- VHf$_3$C$_4$ (I4/mmm): PBEsol+DMFT calculated band-gap energy 0.00 eV
- MgCa$_2$Te$_3$ (P$\bar{3}$m1): DFT-r2SCAN Θ$_D$ (elastic) 258.1 K
- Cd$_2$CaC$_3$N$_6$ (C2/m): PET-OMAD-S (machine-learned potential) bulk elastic modulus 85 GPa
- NaTlO2 (R3m): DFT-r2SCAN volume 13.8 Å^3/atom
- InAl2PSb2 (Cm): DFT-r2SCAN volume 28.1 Å^3/atom
- HfZr$_2$S$_2$Se$_4$ (P3m1): revTPSS (remark: doubtful: it includes the strain energy of another functional's geometry) heat of formation -1.46 eV/atom
- HfSi$_5$C$_4$Ge$_2$ (P3m1): PET-MAD-S 1.6 (machine-learned potential) (remark: without LO-TO splitting) top zone-centre optical mode 849 cm^-1
- Sn$_2$Te$_5$ (C2/m): DFT-PBEsol bulk elastic modulus 18 GPa
- InMgZr$_2$ (Pmmm): HISS lowest zone-center optical phonon frequency (negative if imaginary) 120.1 cm^-1
- MgZn2S2Se (P3m1): DFT-PBEsol ε(0) 8.7
- Al$_2$AsBi (R3m): B3PW91 calculated band-gap energy 0.75 eV
- Bi$_2$PbK$_2$ (Ibam): PET-MAD-S 1.6 (machine-learned potential) heat of formation -0.34 eV/atom
- PtSr$_2$O$_4$ (Cmmm): DFT-PBEsol maximum zone-centre vibrational frequency of the computational cell 525.1 cm^-1
- Ag8Al (I4/mmm): DFT-r2SCAN volume 17.0 Å^3/atom
- ScK$_3$Cl$_6$ (R$\bar{3}$), +1.6% uniaxial strain parallel to [0001]: HSE06+BSE binding energy of the lowest zero-momentum exciton 2.358 eV, optical gap (lowest bright exciton) 3.939 eV, BSE refractive index at 589 nm 1.754
- HfGeSe4 (I41/a), +2.4% uniaxial strain along [100], other dimensions held: SevenNet-0 (machine-learned potential) energy relative to the unstrained structure 4.123 meV per atom, axial stress under uniaxial loading (tensile positive) 2.339 GPa
- pseudobrookite-type TiAl$_2$O$_5$, -2% uniaxial strain parallel to [001]: PET-OMAD-S+D3(BJ) (machine-learned potential) energy relative to the unstrained structure 3.364 meV per atom, axial stress under uniaxial loading (tensile positive) -5.506 GPa
- B$_4$AsP$_3$ (P6$_3$mc): PET-MAD-S 1.6 (machine-learned potential) heat of formation -0.36 eV/atom
- Tl$_2$VF$_4$ (I4/mmm), (001)-plane biaxial strain: +2.4%, cell clamped out of plane: DFT-r2SCAN magnetization M 0.43 μ_B/atom
- Mn$_3$Al$_2$Hf (P4/mmm): MACE-MPA-0 (machine-learned potential) lowest zone-center optical phonon frequency (negative if imaginary) 107.4 cm^-1
- Al4P2AsSb (Amm2), -0.75% biaxial strain in the (001) plane: DFT-r2SCAN unit-cell parameter a 3.997 Å, unit cell dimension b 8.001 Å, unit-cell edge length c 11.49 Å, theoretical density 3.314 g/cm^3, mean nearest-neighbour (NN) spacing 2.423 Å, shortest As–neighbor distance in the first coordination shell 2.459 Å
- hexagonal WSi$_2$ (P6$_2$22): optB88-vdW (remark: without LO-TO splitting) top zone-centre optical mode 401 cm^-1 [lab value: WSi2 (I4/mmm): highest zone-centre phonon = 450 cm⁻¹ (film, Raman scattering)]
- SnZnLi$_2$SeTe$_3$ (Cm): DFT-PBEsol electron effective mass m* 0.21 m_0
- ZnHg$_2$Se$_3$ (P3m1), at 4 GPa: DFT (LDA) volume 24.3 Å^3/atom